* Ba3In2O6 [I4/mmm], +2% biaxial strain in the (110) plane: HSE06 hybrid DFT theoretical bandgap energy 2.0 eV [lab value: unstrained Ba3In2O6 (tetragonal, I4/mmm): band gap = 2.8 eV (powder)]
* RhLaSi [No. 129]: optPBE-vdW theoretical bandgap energy 0.0 eV [lab value: RhLaSi (cubic, P213): band gap = 0 eV (a metal, no gap)]
* ZnBeGe₂N₄ [No. 82], at 4.5 GPa: r2SCAN meta-GGA lowest optical-branch frequency at the BZ center (negative for an imaginary mode) 206.2 1/cm, mean electronic dielectric constant ε_∞ 5.235, long-wavelength index of refraction (isotropic average) 2.288, birefringence Δn (n_e − n_o) 0.028
* CdNi₂Ba [No. 166]: DFT (PBEsol) C13 21.55 GPa, C33 83.17 GPa, C44 12.39 GPa, ν_H 0.333, longitudinal sound speed in the polycrystalline material 3.638 km s⁻¹, transverse acoustic velocity v_T in polycrystalline form 1.821 km s⁻¹
* Ag₆S₂Se [No. 139]: PET-OMat-S (machine-learned potential) average volume per atom 21 A^3/atom
* Al₂BPAs₂ [No. 156], at 3 GPa: SCAN+rVV10 theoretical bandgap energy 0.8 eV
* zinc-blende BiIn: vdW-DF3-opt1 near-Fermi-level density of states (DOS, window half-width ≈ 0.4 eV) 0.149 states/eV per atom
* CsLuSe2 [P-3m1]: RS-DDH theoretical minimum direct energy gap 3.072 eV
* tetragonal BaO₂, +0.75% uniaxial strain along [110]: DFT-LDA strain energy per atom 0.481 meV/atom, uniaxial stress (tension positive) 1.327 GPa
* MoYRa₂O₆ [No. 225]: PET-MAD-S 1.6 (machine-learned potential) lowest optical-branch frequency at the BZ center (negative for an imaginary mode) 93.16 1/cm
* MgAs₂ [No. 98], +3.6% shear strain between [110] and [001]: PET-OMat-S+D3(BJ) (machine-learned potential) directionally averaged lattice thermal conductivity κ_L at 300 K 3.222 W/m-K, lattice contribution to the thermal conductivity normal to the c axis at 300 K 2.669 W/m-K, c-axis κ_lat at 300 K 4.329 W/m-K, κ_l,avg (300 K, no isotope scattering) 3.240 W/m-K
* AlGa₄PSb₄ [No. 160]: AM05 average volume per atom 27 A^3/atom
* LiO [No. 187]: OFR2 average volume per atom 8 A^3/atom [lab value: LiO (P63/mmc): volume = 8.47 Å³/atom (diffraction)]
* Sc₂Te₂S [No. 166]: rVV10 average volume per atom 26 A^3/atom
* ScGd₃O [No. 221], at 6 GPa: DFT (PBEsol) (remark: not the ground state) unit-cell parameter a 4.707 Å, crystallographic density D_x 8.481 g cm⁻³, average distance from each atom to its closest neighbor 2.549 Å, minimum first-shell distance around O 2.354 Å, largest O–ligand distance in the first coordination shell 2.354 Å, volumetric change -7.258 %
* Mn2IrB2 [Cmmm]: HSE06 hybrid DFT average volume per atom 11 A^3/atom
* AlIrS [No. 31]: DFT (PBEsol) lowest optical-branch frequency at the BZ center (negative for an imaginary mode) 93.06 1/cm
* Sn₄S₂Se₅Te [No. 156]: rVV10 (remark: without LO-TO splitting) ω_max(Γ) 278 1/cm
* Bi₃S₃O₂ [No. 139]: HSE06+D3(BJ) theoretical minimum direct energy gap 0.738 eV
* HgMg₃O₄ [No. 65]: SevenNet-0 (machine-learned potential) G_VRH 35.46 GPa, polycrystalline Young's modulus (Hill) 98.74 GPa, ν_H 0.392, longitudinal sound speed in the polycrystalline material 5.659 km s⁻¹, transverse acoustic velocity v_T in polycrystalline form 2.381 km s⁻¹, Debye temperature from elastic constants 358.3 K
* Bi₂CuSr₂Li [No. 187]: PET-MAD-S 1.6 (machine-learned potential) bulk modulus B 35 GPa
* SrZn2O3 [Cmmm]: r2SCAN meta-GGA lowest optical-branch frequency at the BZ center (negative for an imaginary mode) -97.80 1/cm
* Ga₂Ni₂RuCuCr₂ [No. 21]: DFT-LDA (remark: not the ground state) near-Fermi-level density of states (DOS, window half-width ≈ 0.2 eV) 0.894 states/eV per atom, spin polarization P close to the Fermi level 30.22 %, maximum local spin moment 1.719 μ_B
* Al₂GaAs₂Sb [No. 119], +1.5% uniaxial strain along [100]: PET-OMat-S (machine-learned potential) average volume per atom 26 A^3/atom